Computed values

compound	symmetry	case	functional	remark	result	measured
RuPS	P21/c	(100) surface, 16.0 Å film	PBEsol	-	ionization potential (IP) 5.27 eV	-
BaSrRhGe	R3m	-	PBEsol	-	minimum optical phonon frequency ω_min at the Γ point (imaginary modes negative) 58.10 1/cm	-
Ag1 Ga1 Sc1	Immm	(100)-oriented surface, d_slab = 4.5 Å	HSE06	-	work function φ 4.08 eV	-
Ag3 Al3 Cu2	R3m	(11-20)-oriented surface, d_slab = 5.7 Å	HSE12s	-	N(E) within ~0.2 eV of E_F 0.284 states/eV per atom	-
P2 Ru2 Sm1	I4/mmm	S-for-P substitution, 25% S doping	HISS	-	total spin moment per cell 12.18 μB; maximum site-projected spin moment 5.887 μB	-
Mg1 P1 Sr3	Pm-3m	-	r2SCAN+SOC	-	N(E) within ~0.4 eV of E_F 0.808 states/eV per atom	-
Al1 Pb2 Zr5	C2/c	Ge-for-Al substitution, site fraction 1/4	HSE06	-	N(E) within ~0.4 eV of E_F 0.672 states/eV per atom	-
AgCuO2	P63/mmc	Zn substituting for Cu, 1 in 8	HSE06	-	N(E) within ~0.4 eV of E_F 0.106 states/eV per atom; spin polarization near the Fermi level -24.66 %; total spin moment per cell 15 μB; maximum site-projected spin moment 1.068 μB	-
Al2 Cu3 Ti5	P3m1	neutral Cu vacancy (site 1 of 3), supercell size: 40 atoms	r2SCAN	-	avg. 1NN radial relaxation around the defect (+ outward, − inward) -0.030 angstrom; max. displacement of host atoms 0.144 angstrom	-
NaMg2InSe4	I-42m	-	PBEsol+D3	-	hole effective mass (harmonic mean over directions) 0.573 m_0	-
MnFe3Ni2	P4mm	(110) surface, 6.0 Å film	r2SCAN	doubtful: this method may have relaxed the cell to another structure than the given one	work function φ 4.52 eV	-
Ag2 Al1 Ti1	-	film, in (110) orientation,, roughly 8 Å in thickness, outermost Ti sites occupied by W	PBEsol	doubtful	N(E) within ~0.2 eV of E_F 0.820 states/eV per atom	-
As3 Fr8 Hg2 P1	Pm	-	PBEsol	doubtful: the cell isn't fully relaxed	E_f -0.36 eV atom⁻¹	-
Cr12 Ir3 Rh1	Fm-3	-	r2SCAN	-	theoretical band gap 0.00 eV	-
Mg4CoRh3Si2	Amm2	-	MACE-MPA-0 (machine-learned potential)	-	volume 15.6 Å³/atom	-
As2 Ga1 Pd7	I4/mmm	-	MACE-MPA-0 (machine-learned potential)	without LO-TO splitting	maximum zone-center phonon frequency (no LO-TO splitting) 209 1/cm	-
Pt1 Se1 Te1	P3m1	neutral Te-on-Pt antisite defect (site 5 of 5), 45-atom cell, chemical potentials of the pure elements	rVV10	-	E_f 1.45 eV	-
Pt3 Rh1	I4/mmm	(100)-oriented surface, d_slab = 3.9 Å	HSE12s	doubtful	N(E) within ~0.2 eV of E_F 0.686 states/eV per atom	-
digallium pentatelluride	I4/m	Pb-for-Te substitution (4-fold site), site fraction 1/20	PBEsol	-	theoretical largest energy gap near the Fermi level 0.648 eV; theoretical E_LUMO − E_HOMO 0.648 eV	Ga2Te5 (I4/m): smallest direct gap 1.36 eV (film, optical absorption corrected for scattering)
Ti2NbTa2C5	R-3m	Mg substituting for Ti, 1 in 8	r2SCAN	-	ΔE_sub 3.32 eV	-
As2 Ge3 P1	C2/m	-	rev-vdW-DF2	doubtful: the gap is so narrow that the bands may be inverted	electron effective mass m* 0.14 m_0	-
eta-AuSn4	Ccce	(010)-oriented surface, d_slab = 17.6 Å	r2SCAN+D3(BJ)+SOC	-	surface energy γ 0.64 J m-2	-
Ba1 Ge1 Ni2	R-3m	Fe-for-Ni substitution, site fraction 1/16	PBEsol	-	N(E) within ~0.4 eV of E_F 0.717 states/eV per atom; spin polarization near the Fermi level -4.56 %; total spin moment per cell 2.119 μB; maximum site-projected spin moment 2.096 μB	-
Ga2 Hf1 Zn2	Cmcm	-	PBEsol	without LO-TO splitting	maximum zone-center phonon frequency (no LO-TO splitting) 225 1/cm	-